First-principles data

We ran DFT (LDA) on Au6AsPO8 in P23 (remark: doubtful) and found that its density of states within about 0.4 eV of the Fermi energy is 0.318 states/eV per atom. When Ni2GeSi in Pmm2 is calculated with DFT (PBEsol), the longest center-to-vertex distance in the Ni coordination polyhedron is 2.697 Å. We ran DFT (PBE) on B1 zirconium nitride and found that its V/N is 12.2 Å³ per atom. Experiment gives it a volume of 11.99 Å³/atom (diffraction). We ran PBE+D3(BJ) on copper(II) chloride (CuCl₂) in P-3m1, #164 and found that its V/N is 19.7 Å³ per atom. As measured, CuCl2 (C2/m) has a volume of 21.92 Å³/atom (diffraction). When Ba2SnTiO6 in P4/mmm (+3% uniaxial strain along [100]) is calculated with DFT (PBE), the effective mass of electrons is 0.28 mₑ. We ran DFT (PBEsol) on a two-dimensional structure of tungsten ditelluride (WTe₂) and found that its average two-dimensional elastic modulus E_2D is 96.45 N/m. When W4S5Se3 in P3m1 (-1.5% biaxial strain in the (0001) plane) is calculated with PET-MAD-S 1.6+D3(BJ) (machine-learned potential), the strain energy is 7.753 meV atom⁻¹ and the average in-plane normal stress (+ tensile, − compressive) is -4.423 GPa. When rock-salt chromium nitride in Fm-3m, #225 (-3% uniaxial strain along [111]) is calculated with DFT (PBE) (remark: not the ground state; doubtful: the average over energy may be far from the value at the Fermi level itself, and can even change the other way), the density of states within about 0.2 eV of the Fermi energy is 1.141 states/eV per atom. We ran DFT (PBEsol) on TiZr₂NbSi₄ (titanium zirconium niobium silicide) in Pmmm, #47 (-1.2% biaxial strain in the (001) plane) and found that its a-axis lattice constant is 3.674 Å, its lattice constant b is 4.515 Å, its unit cell dimension c is 7.682 Å, its density is 5.676 g/cm³, its mean distance to the closest neighbouring atom is 2.624 Å and its shortest Si nearest-neighbour distance is 2.575 Å. We ran DFT (PBEsol) on magnesium sulfide (MgS) in P6₃mc, #186 and found that its density is 2.078 g/cm³, its mean distance to the closest neighbouring atom is 2.444 Å, its a-axis lattice constant is 4.008 Å, its unit cell dimension c is 12.96 Å and its mean Mg-site bond distance (CN = 4) is 2.446 Å. Experimentally, MgS (cubic, Fm-3m) has a density of 2.68 g/cm³ (298 K). When YFe2Si2 in I4/mmm is calculated with DFT (PBEsol), the a-axis lattice constant is 3.919 Å, the unit cell dimension c is 9.487 Å, the density is 5.853 g/cm³, the mean distance to the closest neighbouring atom is 2.411 Å, the shortest Fe nearest-neighbour distance is 2.253 Å and the longest center-to-vertex distance in the Fe coordination polyhedron is 2.253 Å. Experiment gives it a = 3.907, c = 9.927 Å (ThCr2Si2 type). When K₂AuGaCl₆ (potassium gold gallium chloride) in Fm-3m, #225 is calculated with DFT (PBEsol), the V/N is 25.0 Å³ per atom. When Pb₆HgZnS₈ (lead mercury zinc sulfide) in P2/m, #10 is calculated with DFT (PBE), the average S-site bond length (first coordination sphere) is 2.914 Å. When Hf₃Zr₂S₅Te₅ in P3m1, #156 (+1.5% biaxial strain in the (0001) plane, other dimensions held) is calculated with r2SCAN+D3(BJ), the mean distance to the closest neighbouring atom is 2.694 Å, the shortest Te nearest-neighbour distance is 2.856 Å and the longest center-to-vertex distance in the Te coordination polyhedron is 2.917 Å. When Sc₃In₃GaN₇ (scandium indium gallium nitride) in R3m, #160 (+2.25% biaxial strain in the (0001) plane) is calculated with DFT (PBEsol), the theoretical direct band gap is 0.941 eV. When FeNi5 in P-3m1 is calculated with DFT (PBE), the a-axis lattice constant is 2.495 Å, the unit cell dimension c is 12.26 Å, the density is 8.776 g/cm³, the mean distance to the closest neighbouring atom is 2.490 Å, the shortest Fe nearest-neighbour distance is 2.495 Å and the longest center-to-vertex distance in the Fe coordination polyhedron is 2.507 Å.